How well do first-principles methods describe C15 Laves phase BaPd2 (Fd-3m)?

Lattice constant a. Experiment gives 7.953 Å (powder), 7.937 Å (MgCu2 type) and 7.967 Å (C15). Calculations give 8.018 Å with r2SCAN meta-GGA and 7.899 Å with DFT (PBEsol).